Calculated properties

Crystal; Symmetry; Case; observed; Method; Remark; Result
ordered Hf₀.₅Ti₂.₅MoGa₂; C2/m; -; -; r²SCAN+SOC; -; DOS near EF (about ±0.4 eV) 0.523 states/eV per atom
ordered LiCaBr₀.₅Cl₂.₅; P1; -; -; HSE; -; computed Eg (direct) 6.559 eV
In₃Ta; I4/mmm; -; -; LDA; -; "DOS near EF (about ±0.2 eV) 0.368 states/eV per atom; average electron speed at the Fermi level 3.391 10⁵ m/s"
Ti₂Ru₂CN; Pm; -; -; PET-OMat-S (machine-learned potential); without LO-TO splitting; highest phonon wavenumber at q = 0 (without LO–TO splitting) 659 cm-1
ordered SrTe₀.₂₅Se₀.₇₅; Pmmm; -; -; r²SCAN+D3(BJ); -; static dielectric constant ε0 10.7
Li2SnGeSe3S; Cm; +0.8% biaxial strain in the (100) plane; -; HSE; -; computed energy band gap 2.23 eV
Ge₁₃C; I-4m2; (001)-plane biaxial strain: -1%; -; r²SCAN; -; "a-axis lattice constant 3.866 Å; c lattice constant 39.04 Å; density 5.444 g/cm³; average nearest-neighbor distance 2.369 Å; shortest bond length from C to its first coordination sphere 2.194 Å; maximum first-shell bond length around carbon 2.194 Å"
Zn₂AgAu₂Ca; P-3m1; (0001)-plane biaxial strain: -3%; -; MACE-MPA-0 (machine-learned potential); -; minimum optical phonon frequency ω_min at the Γ point (imaginary modes negative) 54.45 cm-1
In3NAs2; P3m1; -; -; PBEsol+D3(BJ); -; V/N 22.8 Å3/atom
NbW; Fd-3m; -3% uniaxial strain along [001], other dimensions held; -; rSCAN; -; "DOS near EF (about ±0.2 eV) 0.594 states/eV per atom; average electron speed at the Fermi level 7.826 10⁵ m/s; strain energy 21.08 meV atom⁻¹; tension-positive uniaxial stress -13.41 GPa"
ordered Mg₀.₇₅Hg₀.₂₅Se; Pm-3m; -; -; GGA-PBEsol; -; bulk modulus K 68 GPa
ordered Ba₀.₅Sr₁.₅Pd₂Ag; C2; -; -; PET-OMAD-S (machine-learned potential); -; "transverse elastic wave velocity in the polycrystal 1.787 km/s; elastic-constant Debye temperature TD 206.5 K"
Ag5Zn; P-6m2; -; -; r²SCAN; -; ρ0λ along c 9.851 10⁻¹⁶ Ω m²
GdYIr3Ga; R3m; at 8 GPa; -; r²SCAN; -; total magnetic moment per atom 1.19 μB/atom
zinc-blende mercury selenide; F-43m; (110)-plane biaxial strain: -1%; unstrained HgSe (F-43m): volume = 27.98 Å³/atom (diffraction); PBEsol+D3; -; V/N 27.7 Å3/atom
PdZr₂As₃; P-4m2; -; -; PET-MAD-S 1.6 (machine-learned potential); -; "C44 15.28 GPa; Poisson's ratio (Hill) 0.362; polycrystalline longitudinal sound velocity 4.593 km/s; transverse elastic wave velocity in the polycrystal 2.134 km/s; elastic-constant Debye temperature TD 267.9 K"
KCsTe; P4₂/mmc; -; -; r²SCAN; -; direction-averaged hole mass mh (harmonic mean) 1.908 m_e
Ga₂Zr; P6/mmm; under +4.5% shear between [0001] and [11-20]; -; GGA-PBEsol; without LO-TO splitting; highest phonon wavenumber at q = 0 (without LO–TO splitting) 300 cm-1
ordered Cd₀.₇₅Hg₀.₂₅Te; R3m; under an applied pressure of 1 GPa; Cd0.75Hg0.25Te (alloy, F-43m): optical gap = 1.03 eV (film, electrodeposited, annealed at 300 C, optical absorption); HSE; -; computed energy band gap 0.99 eV
MgO; Fm-3m; -; exciton binding = 0.08 eV (by optical reflectance), refractive index = 1.74 (periclase, visible light); G0W0+BSE; -; "binding energy of the first direct exciton 0.624 eV; E_opt (first bright exciton) 7.338 eV; refractive index at λ = 589 nm from the Bethe–Salpeter equation 1.732"
Al₄Pt₃Co; R3; under an applied pressure of 4.5 GPa; -; PET-OMat-S (machine-learned potential); without LO-TO splitting; highest phonon wavenumber at q = 0 (without LO–TO splitting) 376 cm-1
Mn₂Ge; P6₃/mmc; (0001)-plane biaxial strain: -1%; -; HSE; "doubtful; without LO-TO splitting"; highest phonon wavenumber at q = 0 (without LO–TO splitting) 233 cm-1
NaBr₃ (sodium tribromide); P-1; -; -; r²SCAN; doubtful; direction-averaged hole mass mh (harmonic mean) 2.603 m_e
Al₂RhNi; R3m; in the unit cell of NiAgAl₂; -; PET-OMat-S (machine-learned potential); -; minimum optical phonon frequency ω_min at the Γ point (imaginary modes negative) 64.23 cm-1
Ca2SnPb3Te6; C2; -; -; vdW-DF3-opt1; doubtful; electron band mass 0.15 m_e
HfSnSe2Te2; P-3m1; -1.2% uniaxial strain along [0001]; -; rev-vdW-DF2; -; "DOS near EF (about ±0.2 eV) 0.176 states/eV per atom; strain energy 0.493 meV atom⁻¹; tension-positive uniaxial stress -0.375 GPa"
AlSrNaH₆; F-43m; -; -; GGA-PBEsol; without LO-TO splitting; highest phonon wavenumber at q = 0 (without LO–TO splitting) 1508 cm-1
CsRb3Tl2Ag2Te4; Pm; -; -; HSE; -; computed energy band gap 1.90 eV
SnBa₄P; P4/mmm; -; -; PET-MAD-S 1.6 (machine-learned potential); -; minimum optical phonon frequency ω_min at the Γ point (imaginary modes negative) 16.06 cm-1
RhClIBr; C2; -; -; DD-PBE0; -; computed energy band gap 2.42 eV
ordered HgIn₀.₅Al₀.₅F₂; P1; -; -; GGA-PBEsol; -; computed Eg (direct) 0.754 eV
Sn5GeSi3C; Cm; at 1.5 GPa; -; r²SCAN; -; V/N 24.4 Å3/atom